Calculated properties

tetragonal yttrium oxyfluoride; DFT (r2SCAN); bulk modulus: 136 GPa
BeVAsO6 in #1; DFT (r2SCAN); total magnetic moment per atom: 0.00 μ_B/atom
Cr3VCl2F6 in #12; r²SCAN+rVV10; calculated density: 3.43 g/cc; energy relative to competing phases: 185 meV/atom; crystal binding energy relative to isolated atoms: 4.36 eV/atom
LuPdTl in #189; DFT (r2SCAN); calculated density: 12.72 g/cc; energy relative to competing phases: 10 meV/atom; crystal binding energy relative to isolated atoms: 4.17 eV/atom; density of states at the Fermi energy: 0.69 per eV per atom
CaIr2Be2 in #139; DFT (r2SCAN); E_form: -0.52 eV/atom
OsOBr in #13, spin-restricted; r²SCAN+rVV10; E_form: -0.22 eV/atom
MnHfO4 in #13; derived from a Pourbaix diagram (r²SCAN+rVV10, with tabulated energies of ions and oxides); maximum aqueous decomposition free energy per manganese atom between 1.23 and 1.8 V at pH 0: 1.01 eV
Ca4MnO5 in P21/m; r²SCAN+U; V/N: 13.2 Å^3/atom
Zr2TaC2H2 in #166; DFT (PBE); total magnetic moment per atom: 0.00 μ_B/atom
Mg4Bi3 in #194; DFT (PBE); total magnetic moment per atom: 0.00 μ_B/atom
CsAgCl2 in #129; r²SCAN+rVV10; K0: 22 GPa; shear elastic modulus: 6 GPa; elastic modulus: 16 GPa
lithium metaarsenate (LiAsO3) in #52; an optimally tuned hybrid with spin-orbit coupling; computed energy gap: 5.73 eV
Co3Pt in #194; DFT (r2SCAN); E_form: -0.09 eV/atom
DyMoB4 in #55; DFT (r2SCAN); E_form: -0.69 eV/atom
Cs3AuSn4 in #59; hybrid DFT (HSE06); computed minimum vertical gap between the valence and conduction bands: 1.23 eV
CsK2Ag3Bi2 in #166; hybrid DFT (HSE06); computed energy gap: 1.42 eV
titanium trifluoride (TiF3) in #15; r²SCAN+U; computed minimum vertical gap between the valence and conduction bands: 1.50 eV
Cs2NiO2 in #71, spin-restricted; r²SCAN+rVV10; shear elastic modulus: 29.8 GPa; elastic modulus: 77.5 GPa
CsCdAlSe3 in C2221; hybrid DFT (HSE06); computed minimum vertical gap between the valence and conduction bands: 3.26 eV
Ta2N3 in P-4m2; DFT (PBE); calculated density: 12.95 g/cc; energy relative to competing phases: 33 meV/atom; crystal binding energy relative to isolated atoms: 7.45 eV/atom; density of states at the Fermi energy: 0.21 per eV per atom
LiB2N2 in #71; DFT (r2SCAN); E_form: -1.06 eV/atom
aluminum orthoborate (AlBO3) in #14; DFT (r2SCAN); computed energy gap: 7.17 eV
KSbSe3 in #2; optB86b-vdW; E_form: -0.55 eV/atom
SrMo2O7 in Ibam; DFT (r2SCAN); V/N: 17.5 Å^3/atom